Calculated properties

Calculations on CdHgSSe (R3m) with Stillinger-Weber (force field) yield an elastic constant C44 of 25.76 GPa.

Calculations on tetragonal TiPt$_2$Pd (P4mm, #99) with MACE-MPA-0 (machine-learned potential) yield an elastic constant C44 of 77.31 GPa, a Poisson's ratio (Hill average) of 0.368, a longitudinal speed of sound in a polycrystal of 4.411 km/s, a transverse speed of sound in a polycrystal of 2.016 km/s and an elastic Debye temperature of 271.5 K.

As measured, Ge (Fd-3m) has a Poisson's ratio of 0.278 (close to -s12/s11, cube-axis value), a longitudinal speed of sound of 5400 m/s (low frequency) and a transverse speed of sound of 3.18 km/s (298 K, quasi-isotropic). As measured, Ge (diamond, Fd-3m) has a Vickers hardness of 780 kgf/mm² and a Debye temperature of 360 K (mean value). With GFN1-xTB (tight binding), we obtain for tetragonal germanium (Ge) (I4/mmm, #139) an elastic constant C44 of 29.09 GPa, a Poisson's ratio (Hill average) of 0.319, a Vickers hardness (empirical estimate) of 4.111 GPa, a longitudinal speed of sound in a polycrystal of 4.653 km/s, a transverse speed of sound in a polycrystal of 2.400 km/s and an elastic Debye temperature of 271.7 K.

With PET-OMat-S (machine-learned potential), we obtain for rhombohedral Nb$_3$VWC$_5$ (R3m, #160) an elastic constant C44 of 190.4 GPa, a Poisson's ratio (Hill average) of 0.267, a longitudinal speed of sound in a polycrystal of 7.620 km/s, a transverse speed of sound in a polycrystal of 4.296 km/s and an elastic Debye temperature of 644.2 K.

With PET-OMat-S+D3(BJ) (machine-learned potential), we obtain for hexagonal In$_3$PAs$_2$ (P6$_3$mc, #186) an elastic constant C44 of 22.26 GPa, a Poisson's ratio (Hill average) of 0.296, a Vickers hardness (empirical estimate) of 3.955 GPa, a longitudinal speed of sound in a polycrystal of 4.139 km/s, a transverse speed of sound in a polycrystal of 2.228 km/s and an elastic Debye temperature of 245.2 K.

In experiments on W (Im-3m), the C44 is 160.83 GPa (cubic, single crystal, 297 K), the Poisson's ratio is 0.27 (298 K, typical handbook value, wrought metal), the longitudinal speed of sound is 5221 m/s (293 K), the transverse speed of sound is 2.89 km/s (polycrystal, 295 K) and the Debye temperature is 405 K (calorimetric, low-temperature limit). With rSCAN, we obtain for body-centered cubic wolfram an elastic constant C44 of 149.6 GPa, a Poisson's ratio (Hill average) of 0.290, a longitudinal speed of sound in a polycrystal of 5.267 km/s, a transverse speed of sound in a polycrystal of 2.866 km/s and an elastic Debye temperature of 378.1 K.

Calculations on cubic LaZn (Pm-3m, #221) with r²SCAN yield an elastic constant C44 of 36.82 GPa, a Poisson's ratio (Hill average) of 0.268, a longitudinal speed of sound in a polycrystal of 3.659 km/s, a transverse speed of sound in a polycrystal of 2.061 km/s and an elastic Debye temperature of 229.0 K.

In experiments on BN (P63mc), the Knoop hardness is 3400 kgf/mm² (wurtzite), the longitudinal speed of sound is 16000 m/s (wurtzite, orientational average, inelastic X-ray scattering), the transverse speed of sound is 11450 m/s (wurtzite, orientational average, inelastic X-ray scattering) and the Debye temperature is 1400 K (wurtzite, 300 K). In experiments on BN (F-43m), the Poisson's ratio is 0.12 (single crystal, dense-aggregate value from single-crystal elastic constants). With PET-MAD-S 1.6 (machine-learned potential), we obtain for w-BN (P63mc) an elastic constant C44 of 316.3 GPa, a Poisson's ratio (Hill average) of 0.116, a Vickers hardness (empirical estimate) of 56.77 GPa, a longitudinal speed of sound in a polycrystal of 15.73 km/s, a transverse speed of sound in a polycrystal of 10.37 km/s and an elastic Debye temperature of 1871 K.

Calculations on Bi1 Fe2 O6 Ti1 (R3, No. 146) with SevenNet-0 (machine-learned potential) (remark: not the ground state) yield an elastic constant C44 of 30.08 GPa.

Calculations on Fe2Pt2Ni3 (I4/mmm) with MACE-MPA-0 (machine-learned potential) yield an elastic constant C44 of 111.9 GPa, a Poisson's ratio (Hill average) of 0.315, a longitudinal speed of sound in a polycrystal of 4.929 km/s, a transverse speed of sound in a polycrystal of 2.560 km/s and an elastic Debye temperature of 364.4 K.

Experimentally, AgCl (cerargyrite, Fm-3m) has a Poisson's ratio of 0.41. With MACE-MPA-0+D3(BJ) (machine-learned potential), we obtain for AgCl (P63mc) an elastic constant C44 of 0.36 GPa and a Poisson's ratio (Hill average) of 0.493.

Calculations on Y4Pd4SiBi (P4/m) with PET-OMAD-S (machine-learned potential) yield an elastic constant C44 of 35.85 GPa.

Calculations on tetragonal ZrHfN$_2$ (P4/mmm, #123) (in the unit cell of ZrTiN$_2$) with PET-MAD-S 1.6 (machine-learned potential) yield an elastic constant C44 of 90.50 GPa, a Poisson's ratio (Hill average) of 0.292, a longitudinal speed of sound in a polycrystal of 6.728 km/s, a transverse speed of sound in a polycrystal of 3.649 km/s and an elastic Debye temperature of 545.2 K.

Calculations on trigonal PtNi$_3$Si$_2$ (P-3m1, #164) with SevenNet-0 (machine-learned potential) yield an elastic constant C44 of 26.91 GPa.

Calculations on antiperovskite Co$_3$GaN (in the unit cell of Cr$_3$GaN) with PBEsol yield an elastic constant C44 of 75.74 GPa, a largest spin moment on one atom of 0.906 μB, a Poisson's ratio (Hill average) of 0.284, a longitudinal speed of sound in a polycrystal of 6.038 km/s, a transverse speed of sound in a polycrystal of 3.315 km/s and an elastic Debye temperature of 498.1 K.

With SevenNet-0 (machine-learned potential), we obtain for MoSiC2 (P-4m2) an elastic constant C44 of 25.96 GPa.